- orthorhombic Mg5Au2Ge (Pbam): r2SCAN volume 19.3 A^3/atom
- C18H13FO2 (P21): r2SCAN+rVV10 volume 9.4 A^3/atom
- orthorhombic ScMg2Pd2Zn (Pmc21): r2SCAN volume 17.8 A^3/atom
- rhombohedral Ti2MoCo6Ni3 (R3m): r2SCAN volume 11.4 A^3/atom
- orthorhombic Ca2Ru2Ga (Immm): r2SCAN volume 20.7 A^3/atom
- monoclinic Ta5Nb5Rh2 (C2/m): r2SCAN volume 17.2 A^3/atom
- NiPdSe3 (P21/m): r2SCAN volume 20.6 A^3/atom
- orthorhombic SrLa3Al2 (Pmc21): r2SCAN volume 31.8 A^3/atom
- cubic SrAl7 (Fm-3m): r2SCAN volume 19.1 A^3/atom
- K2S3 (Cmc21): r2SCAN+rVV10 volume 26.4 A^3/atom; vs experiment: volume 27.08 Å³/atom (diffraction)
- Hf5VSi4 (P4/m): r2SCAN volume 17.3 A^3/atom
- orthorhombic NbV2Ga3 (Cmmm): r2SCAN volume 14.9 A^3/atom
- cubic Sc2NiAu (Fm-3m): r2SCAN volume 17.6 A^3/atom
- PtIrTe6 (R-3): r2SCAN+rVV10 volume 25.2 A^3/atom
- orthorhombic BaF (Fddd): r2SCAN volume 33.1 A^3/atom
- Cs2RbMgCl5 (Immm): r2SCAN+rVV10 volume 32.2 A^3/atom
- tetragonal NbNi2Al3 (P4/mmm): r2SCAN volume 13.3 A^3/atom
- monoclinic CeBiFe2O6 (Pc): r2SCAN+U volume 12.1 A^3/atom
- Ca5Cu2Ga (I4/mcm): r2SCAN volume 27.4 A^3/atom
- monoclinic Sr4GdBiO8 (P2/m): r2SCAN volume 16.0 A^3/atom
- tetragonal ScTiIn2 (P4/mmm): r2SCAN volume 20.8 A^3/atom
- orthorhombic TiCo6Ga5 (Cmmm): r2SCAN volume 11.9 A^3/atom
- hexagonal Rh6Sn3B2Bi2 (P-62m): r2SCAN volume 16.9 A^3/atom
- hexagonal Hf2Mo3Si (P63/mmc): r2SCAN volume 17.2 A^3/atom
- Pt2ZrAl (P63/mmc): r2SCAN volume 17.2 A^3/atom
- cubic Mo3As7 (Im-3m): r2SCAN volume 17.5 A^3/atom
- orthorhombic Eu2PdZn (Pmc21): r2SCAN volume 26.3 A^3/atom
- monoclinic C5H5BrCuN3O2 (P21/c): r2SCAN+rVV10 volume 11.0 A^3/atom; vs experiment: volume 11.58 Å³/atom (100 K, diffraction)
- cubic Tl3CrSe4 (I-43m): r2SCAN+rVV10 volume 28.1 A^3/atom
- orthorhombic CsNa2Gd2(BO3)(PO4)2 (Cmcm): r2SCAN volume 15.0 A^3/atom
- orthorhombic Y4PS3 (Cmmm): r2SCAN volume 21.6 A^3/atom
- orthorhombic Fe3Rh4Al (Pmmm): r2SCAN volume 13.3 A^3/atom